First-principles data

Formula; Symmetry; Case; Functional; Calculated Eg (direct) [eV]; lab value
SiC; P3m1; under biaxial strain of +3% in the (10-10) plane; PBE+D3(BJ); 2.959; unstrained SiC (cubic, F-43m): smallest direct gap = 6.0 eV (300 K)
AlGa2InSe4; P3m1; under biaxial strain of +1% in the (0001) plane; PBE+D3(BJ); 0.654; -
T1-phase NbNaO3; -; -; GGA-PBE; 1.875; NbNaO3 (Pbcm): smallest direct gap = 4.45 eV (295 K, spectroscopic ellipsometry)
AlInO3; R3m; under biaxial strain of -0.75% in the (10-10) plane; GGA-PBE; 2.310; -
AlBiO3; R-3c; -; r2SCAN+D4; 3.136; -
Cd2CaP2; P-3m1; -; GW (G0W0 from PBE); 1.450; band gap = 1.58 eV (powder, photoluminescence)
CuSbBr4; P2/m; -; HSE; 1.351; -
CdZn2S3; Cmc2_1; -; PBEsol+D3(BJ); 1.614; -